Simulation summary

* Zn2TeI2 (R-3m): HSE06+D3 calculated Eg (direct) 0.82 eV, ρ_calc 5.27 g/cm³
* AuLaGe (P63mc): r2SCAN+rVV10 volume per atom 23.5 A^3/atom; vs experiment: volume = 23.45 Å³/atom (diffraction)
* Ga2BeO4 (Fd-3m): DFT (r2SCAN) ρ_calc 5.62 g/cm³, formation energy ΔEcp relative to the most competing phases 99 meV atom⁻¹, cohesive energy (E_coh) 5.22 eV atom⁻¹
* AlTi3H (Pm-3m): DFT (r2SCAN) electron-phonon resistivity at 300 K 74.6 μΩ-cm
* Sn2PtNiMg2 (P-4m2): DFT (r2SCAN) volume per atom 19.7 A^3/atom
* PdTa5Hf2 (P4/mmm): DFT-PBE ρ_calc 15.19 g/cm³, formation energy ΔEcp relative to the most competing phases 18 meV atom⁻¹, cohesive energy (E_coh) 7.32 eV atom⁻¹, electronic density of states at the Fermi level N(EF) 1.07 per eV per atom
* GaCs2IBr6 (C2/c): r2SCAN+rVV10 B0 12 GPa
* V2UO8 (Pban): derived from perturbation theory for the dielectric response (r2SCAN) largest principal Born effective charge of V 8.06 e, refractive index for light polarised along the slowest principal axis 2.71
* MoVKO6 (Cm): hybrid DFT (HSE06) calculated bandgap 4.27 eV
* PtB (P-3m1): DFT (LDA) reflectivity at 58.4 nm (TDDFT) 24.8 %, reflectivity at 30.4 nm (TDDFT) 2.08 %, TDDFT absorption depth at 58.4 nm 5.7 nm, TDDFT absorption depth at 30.4 nm 12.8 nm
* RePaO6 (R-3): r2SCAN, of the electrons alone, at long wavelengths refraction index 2.440, Δn 0.067
* lautite (CuAsS) (Pnma): HSE06+D3 calculated bandgap 0.55 eV